Simulation summary

With PBE+D3(BJ), we obtain for WSSe (P-6m2) (+2.4% equibiaxial strain in (0001), other strain components zero) a strain energy of 16.53 meV per atom and an average in-plane stress (tensile positive) of 5.827 GPa.

In experiments on unstrained Hg3Bi2S2Cl8 (C2/m), the band gap is 3.26 eV (optical measurement). With PBE0@PBE, we obtain for Hg3Bi2S2Cl8 (C2/m) (-3% equibiaxial strain in (001), other strain components zero) a calculated minimum direct band gap of 4.999 eV.

With MACE-MPA-0 (machine-learned potential), we obtain for RuIrNiSi6 (ruthenium iridium nickel silicide) (Imm2) a cell volume per atom of 14.8 Å³ per atom.

With LDA, we obtain for NaLaZr2O6 (sodium lanthanum zirconium oxide) (Fm-3m) a ΔE relative to Amm2 of 112.1 meV per atom.

Calculations on La2V2O9 (lanthanum vanadium oxide) (C2/m) (at the lattice parameters of La2Ta2O9) with LDA yield a D(E) averaged from about 0.4 eV below to about 0.4 eV above EF of 0.175 states/eV per atom.

Calculations on VMoN2 (P3m1) (-0.5% biaxial strain in the (0001) plane) with PBEsol yield a calculated bandgap of 0.00 eV.

Calculations on coesite (silicon(IV) oxide) (biaxial ε∥ = -4.5%, (001) plane) with PBEsol yield a maximum first-shell bond length around oxygen of 1.623 angstrom and a lattice strain Δd/d0 of the (001) planes of 2.641 %.

With r²SCAN, we obtain for ferberite (ferrous tungstate) (↑↓↑↓ spin stacking of (001) planes) (remark: doubtful: it includes the strain energy of another functional's geometry) a total energy with respect to the ferromagnetically initialised solution of -18.75 meV per Fe atom.